{"formula": "CoNiAl2", "sg": "P4/mmm", "xc": "MACE-MPA-0 (machine-learned potential)", "volume [Å³/atom]": 12}
{"formula": "TiNiGe2", "sg": "Pmn21, #31", "case": "(100)-oriented surface, 5.8 Å thick film", "xc": "DFT-PBEsol", "density of states within about 0.2 eV of the Fermi level [states/eV per atom]": 0.801}
{"formula": "hcp Cd", "sg": "P63/mmc, #194", "case": "Ag at a substitutional site, 4.17% Ag-doped, under +2% (0001) epitaxial strain", "xc": "DFT-PBE", "density of states within about 0.4 eV of the Fermi level [states/eV per atom]": 0.334}
{"formula": "NaScAg2AsP", "sg": "P321, #150", "xc": "DFT-PBE", "formation energy [eV/atom]": -0.5}
{"formula": "GeSb2Se2Te2", "sg": "R3m, #160", "case": "ultrathin sheet, 2-layer slab", "xc": "DFT (LDA)", "remark": "doubtful", "work function [eV]": 5.4}
{"formula": "LaAu", "sg": "Cmcm, #63", "xc": "DFT (r2SCAN)", "density of states within about 0.2 eV of the Fermi level [states/eV per atom]": 0.681, "mean Fermi velocity [10⁵ m/s]": 4.750}
{"formula": "Mo", "sg": "Im-3m", "case": "(110) surface, 13.2 Å film", "xc": "revPBE", "work function [eV]": 4.4, "experimental value": "work function 4.95 eV ((110) face)"}
{"formula": "SnSi2Ge3", "sg": "P3m1, #156", "case": "(11-20)-oriented surface, H-terminated 8.2 Å slab", "xc": "DFT-PBEsol", "electron affinity [eV]": 3.2}
{"formula": "PbSb2O6", "sg": "P-31m", "xc": "SevenNet-0 (machine-learned potential)", "formation energy [eV/atom]": -1.5}
{"formula": "Si2CGe", "sg": "R3m", "case": "(11-20) surface, 5.0 Å film", "xc": "DFT-PBE", "remark": "doubtful: it includes the strain energy of another functional's geometry", "surface energy [J/m2]": 0.6}
{"formula": "In6Se5S", "sg": "Cm, #8", "case": "ultrathin sheet, 1-layer", "xc": "DFT (LDA)", "remark": "doubtful", "ionization energy [eV]": 6.1}
{"formula": "Fe3Pd", "sg": "Cmmm, #65", "case": "(010)-oriented surface, 6.3 Å thick film", "xc": "PET-OMat-S (machine-learned potential)", "surface energy [J/m2]": 1.9}